{"formula": "Li₂AuGa", "sg": "F4̄3m", "xc": "r2SCAN", "cell volume per atom [Å3/atom]": 15, "experimental value": "volume = 14.81 Å³/atom (diffraction)"}
{"formula": "SnPtS3Te", "sg": "Pm", "xc": "r2SCAN+D3(BJ)", "cell volume per atom [Å3/atom]": 23}
{"formula": "SrYIr₄", "sg": "F4̄3m", "xc": "r2SCAN+SOC", "E_form [eV per atom]": -0.6}
{"formula": "zinc-blende ZnS", "case": "-3% axial strain in the [001] direction", "xc": "r2SCANh", "calculated band gap [eV]": 3.3, "experimental value": "unstrained ZnS (sphalerite, F-43m): band gap = 3.6 eV"}